Simulation summary

CoTiO3 (R-3) | HSE06+D3 (remark: D3 may have made this false) | atomic volume: 10.0 A^3/atom [measured: volume 10.31 Å³/atom (diffraction)]
h-yttrium indium oxide | DFT-LDA | atomic volume: 13.5 A^3/atom [measured: volume 13.86 Å³/atom (diffraction)]
hexagonal cerium(III) oxide | optB88-vdW | atomic volume: 15.4 A^3/atom [measured: Ce2O3 (P321): volume 15.80 Å³/atom (diffraction)]
tetrahydroxydiboron (#14) | PET-MAD (a learned potential that was trained on r²SCAN), at its own relaxed structure and not DFT's | atomic volume: 8.9 A^3/atom [measured: volume 8.98 Å³/atom (273 K, diffraction)]
K3Ta2AsS11 (#9) | GGA-PBEsol | atomic volume: 24.3 A^3/atom [measured: volume 24.22 Å³/atom (100 K, diffraction)]
OsO4 (C2/c) | r2SCAN meta-GGA | atomic volume: 16.2 A^3/atom [measured: OsO4 (C2): volume 16.43 Å³/atom (diffraction)]
nickel chromite (#227) | rev-vdW-DF2 | atomic volume: 10.1 A^3/atom [measured: volume 10.24 Å³/atom (302 K, diffraction)]
K3Cr2P3S12 (#14) | revPBE+D3 (remark: it relaxed far from the starting structure) | atomic volume: 24.2 A^3/atom [measured: volume 26.15 Å³/atom (diffraction)]